Simulation summary

formula & symmetry & system & lab value & theory & remark & result \\
\hline
4H-germanium & - & +3% uniaxial strain along [0001] & unstrained Ge (Fd-3m): volume 22.63 Å³/atom (298 K, diffraction) & SOGGA & - & volume per atom 23.0 Å³ per atom \\
rhombohedral graphite (carbon) & R$\bar{3}$m, no. 166 & -1% uniaxial strain along [0001] & unstrained C (R-3m): volume 8.74 Å³/atom (diffraction) & r2SCAN+rVV10 & - & volume per atom 8.6 Å³ per atom \\
Pb$_2$SnO$_4$ & Pmc2$_1$, no. 26 & - & - & DFT-HSE06 & - & calculated minimum direct band gap 1.288 eV \\
Ga4Al3NP6 & R3m & - & - & DFT-r2SCAN & - & harmonic average of the effective mass of holes over crystal directions 0.306 m_0 \\
BiInAg$_4$ & F$\bar{4}$3m, no. 216 & - & - & DFT-r2SCAN & - & K$_0$ 75 GPa \\
Sb$_2$STe$_2$ & P2/m, no. 10 & -2% uniaxial strain along [010] & - & r2SCAN+D3(BJ) & - & calculated band-gap energy 0.29 eV \\
PbBa$_2$S$_3$ & P$\bar{3}$m1, no. 164 & - & - & SevenNet-0 (machine-learned potential) & - & G$_{VRH}$ 20.98 GPa; Young's modulus (Voigt–Reuss–Hill average) 54.28 GPa; second-order elastic constant C$_{11}$ 69.74 GPa; second-order elastic constant C$_{12}$ 29.86 GPa; second-order elastic constant C$_{13}$ 33.03 GPa; second-order elastic constant C$_{33}$ 63.49 GPa \\
Cd$_5$FeZr$_6$ & Immm, no. 71 & - & - & SevenNet-l3i5 (machine-learned potential) & without LO-TO splitting & top zone-centre optical mode 180 cm⁻¹ \\
MnCd$_3$S$_3$Se & P4/mmm, no. 123 & - & - & DFT-PBEsol & not the ground state & reflectance R at λ = 589 nm 32.26 %; index of refraction at 589 nm 3.553; index of refraction at 193 nm 1.388; extinction coefficient at 193 nm 1.889 \\
SnTiZrS$_6$ & P3m1, no. 156 & - & - & DFT-HSE06 & - & calculated band-gap energy 1.31 eV \\
V$_2$NiCoSb$_4$ & P$\bar{3}$m1, no. 164 & +1.5% biaxial strain in the (0001) plane & - & DFT-r2SCAN & - & strain energy per atom 3.690 meV per atom; half-trace of the in-plane stress tensor (compression negative) 2.167 GPa \\
C10H2Cl2O2S2 & C2/c & - & - & HSE06+D3 & - & m$_e$* 3.87 m_0 \\
NiAs-type chromium(II) sulfide & - & on the lattice of TiS & - & DFT-r2SCAN & - & density of states within about 0.2 eV of the Fermi energy 0.559 states/eV per atom; average Fermi velocity 3.803 10⁵ m/s; DOS spin polarization near E$_F$ 19.79 %; G$_{VRH}$ 53.59 GPa; Young's modulus (Voigt–Reuss–Hill average) 90.21 GPa; second-order elastic constant C$_{11}$ 111.2 GPa \\
lead hafnate (PbHfO$_3$) & Amm2, no. 38 & on the lattice of PbTiO3 & - & DFT-r2SCAN & - & ⟨d$_{NN}$⟩ 2.047 Å; avg. NN distance at the Hf site (6 neighbors) 2.001 Å \\
hcp hafnium & P6$_3$/mmc, no. 194 & - & - & DFT (LDA) & without LO-TO splitting & top zone-centre optical mode 111 cm⁻¹ \\
LuGaO3 & P63/mmc & - & - & DFT-PBEsol & - & relative total energy (C2/m phase taken as zero) -112.3 meV per atom \\
scandium bismuthide (ScBi) & P2$_1$3, no. 198 & - & - & vdW-DF-cx & - & density of states within about 0.2 eV of the Fermi energy 0.727 states/eV per atom \\
Ga$_7$P$_2$As$_3$Sb$_2$ & Cm, no. 8 & at 2 GPa & - & DFT-PBEsol & - & volume per atom 22.8 Å³ per atom \\
Fe$_2$YbO$_4$ & R$\bar{3}$m, no. 166 & - & - & rev-vdW-DF2 & 4f moments left out & density of states within about 0.2 eV of the Fermi energy 0.689 states/eV per atom; DOS spin polarization near E$_F$ -54.21 %; maximum site-projected spin moment 3.359 μ_B \\
Mo$_2$VZrN$_4$ & P2/m, no. 10 & P2/m order with 67% unlike pairs & - & RPA@r2SCAN & - & configurational energy relative to the ordered P2/m structure containing 44% unlike pairs -2.238 meV per atom \\
Pd4Cu3Ge & I4/mmm & +1.2% biaxial strain in the (001) plane & - & MACE-MPA-0 (machine-learned potential) & - & strain energy per atom 0.517 meV per atom; half-trace of the in-plane stress tensor (compression negative) 0.615 GPa \\
hexaindium heptasulfide (In$_6$S$_7$) & P2$_1$/m, no. 11 & +1.6% uniaxial strain along [010] & unstrained In6S7 (P21/m): band gap 0.64 eV (single crystal, electrical conductivity and Hall coefficient against temperature) & CAM-B3LYP & doubtful: the run may have ended in a false, metastable or unconverged electronic or spin state & calculated minimum direct band gap 3.411 eV \\
Ag2CdGeTe4 & I-42m & -1.5% uniaxial strain along [100] & - & PET-OMAD-S (machine-learned potential) & - & strain energy per atom 0.594 meV per atom; uniaxial normal stress (compression negative) -0.397 GPa \\
Sc$_2$SnTe$_4$ & R$\bar{3}$m, no. 166 & - & - & r2SCAN+rVV10 & doubtful: it includes the strain energy of another functional's geometry & formation energy -0.45 eV per atom \\
Zn$_2$SrRb$_2$S$_4$ & C2/m, no. 12 & - & - & PET-MAD-S 1.6 (machine-learned potential) & - & K$_0$ 25 GPa \\
NiAu4 & I4/mmm & - & - & vdW-DF-cx & - & density of states within about 0.2 eV of the Fermi energy 0.478 states/eV per atom \\
CsFeO2 & Fd-3m & - & CsFeO2 (Pbca): ordered moment 3.9 μB (for Fe, neutron powder diffraction) & r2SCAN+rVV10 & not the ground state & maximum site-projected spin moment 3.869 μ_B \\
gamma titanium aluminide & - & +1.5% shear strain between [110] and [001] & unstrained TiAl (phase not stated): band gap 0 eV (metallic, no gap) & DFT-PBEsol & - & calculated band-gap energy 0.00 eV \\
HfSc$_2$Sr$_3$O$_9$ & P$\bar{3}$m1, no. 164 & - & - & DFT-PBEsol & - & volume per atom 13.7 Å³ per atom \\
W3Si2 & P4/mbm & -1% biaxial strain in the (001) plane & - & DFT-r2SCAN & - & strain energy per atom 3.335 meV per atom; half-trace of the in-plane stress tensor (compression negative) -3.788 GPa \\
Pd$_9$FeMn$_2$ & P$\bar{3}$m1, no. 164 & - & - & DFT-HSE06 & - & formation energy -0.47 eV per atom \\
CuMo$_2$Nb$_3$ & P4/mmm, no. 123 & - & - & DFT-HSE06 & - & volume per atom 16.0 Å³ per atom \\